Measurements on unstrained MoCaO4 (I41/a) find a volume of 12.98 Å³/atom (diffraction). At the SevenNet-0 (machine-learned potential) level, scheelite-type MoCaO₄ in I4₁/a (-2% equibiaxial strain in (001)) shows an atomic volume of 13.2 Å³/atom.
At the SevenNet-0 (machine-learned potential) level, VNi₅ intermetallic in Cmmm (uniaxial strain ∥ [001]: +3%) shows an atomic volume of 11.0 Å³/atom.
According to HSE06, ZrCaSeO₆ in P312 (+0.8% equibiaxial strain in (11-20)) has an atomic volume of 13.0 Å³/atom.
As measured, Ti3C2Si (P63/mmc) has a volume of 12.06 Å³/atom (diffraction). At the r2SCAN level, Ti₃C₂Si MAX phase shows an atomic volume of 12.0 Å³/atom.
According to PET-OMat-S (machine-learned potential), RuPdP in F-43m has an atomic volume of 14.6 Å³/atom.
At the r2SCAN level, CeCuHf₂N₄ (cerium copper hafnium nitride) in Cmcm (+2.4% equibiaxial strain in (001)) shows an atomic volume of 12.7 Å³/atom.
At the r2SCAN level, Ga₄In₃SbAs₆ in R3m (-1% equibiaxial strain in (0001)) shows an atomic volume of 25.7 Å³/atom.
At the SevenNet-l3i5 (machine-learned potential) level, Ru₄Ni₅ intermetallic in I4/mmm shows an atomic volume of 12.3 Å³/atom.